When Nb3VC3Si (space group P3m1) (-3% uniaxial strain along [1-100]) is calculated with PBE, the density of states N(E) averaged over approximately E_F ± 0.4 eV is 0.505 states/eV per atom, the strain energy E_s is 10.32 meV per atom and the stress along the uniaxial loading direction (positive for tension) is -9.113 GPa.
Measurements on Ti3Au (Pm-3n) find a volume of 16.54 Å³/atom (diffraction). We ran r2SCAN on A15 Ti3Au and found that its volume is 16 Å^3/atom.
We ran LDA on KNaH2 (space group P4/mmm) (under +3% shear between [110] and [001]) and found that its calculated E_g is 2.1 eV.
We ran PET-OMAD-S (machine-learned potential) on Ti2VC3 (space group Immm) and found that its VRH shear modulus G is 156.8 GPa, its Young's modulus E in the Hill approximation is 387.7 GPa, its ν_H is 0.237, its polycrystalline longitudinal sound velocity is 9.225 km/s, its transverse elastic wave velocity in the polycrystal is 5.419 km/s and its elastic Debye temperature θ_D is 845.2 K.
When a two-dimensional structure of MoS2 is calculated with RPBE, the electron effective mass m* is 0.46 m0.
We ran PBE on MgZnO2 (space group Pmn21) (uniaxially strained by -1% along [010]) (remark: without LO-TO splitting) and found that its top zone-centre optical mode is 533 cm^-1.
We ran PBEsol on CdCoSe2 (space group Cm) and found that its enthalpy of formation is -0.2 eV atom⁻¹.
We ran PET-OMat-S (machine-learned potential) on HfWCoSi2 (space group I-4m2) (+3% biaxial strain in the (001) plane) and found that its volume is 15 Å^3/atom.
Experiment gives Fe (Im-3m) a volume of 11.70 Å³/atom (8 K, diffraction). When alpha-Fe is calculated with PBEsol, the volume is 11 Å^3/atom.
Experiment gives Na4SnO4 (P-1) a volume of 15.05 Å³/atom (293 K, diffraction). When Na4SnO4 (space group P-1) is calculated with PET-MAD-S 1.6+D3(BJ) (machine-learned potential), the volume is 15 Å^3/atom.
We ran LDA on W3MoSe6Te2 (space group Pmm2) and found that its electron effective mass m* is 0.63 m0.
When Bi4O4Cl3Br (space group Amm2) ((001) biaxial strain, ε = -1.5%) is calculated with vdW-DF2, the calculated lowest direct band-gap energy E_dir is 2.615 eV.